## Nb5Ge4 (space group Pnma)
r2SCAN results
magnetization M: 0.00 Bohr magnetons per atom

## trirutile-type nickel antimonate, neutral oxygen vacancy (VO)
r2SCAN results
total magnetic moment difference (cell with one vacancy minus perfect cell): 0.00 Bohr magnetons

## Mg3PdCu (space group Cmcm, no. 63), compare: mixture
PBEsol against the same mixture relaxed again results
E(compound) − E(competing-phase mixture) in PBEsol: 45 meV/atom

## LiBiGe3Te5 (space group Cm)
r2SCAN results
magnetization M: 0.00 Bohr magnetons per atom

## ScSbSe3 (space group Pnma)
HSE06 results
calculated band gap Eg: 1.65 eV

## HfTiZnN(0 1 0) (space group Cmcm, no. 63)
r2SCAN results
surface energy: 1.73 J m⁻²

## NaCl-type holmium bismuthide
HSE06 results
remark: 4f levels left out
calculated band gap Eg: 0.00 eV
measured: band gap = 0 eV (metallic, no gap)

## TaVB3 (space group Cmcm, no. 63), neutral vanadium vacancy (Vac_V), at the V-rich extreme
r2SCAN results
defect formation energy: 3.58 eV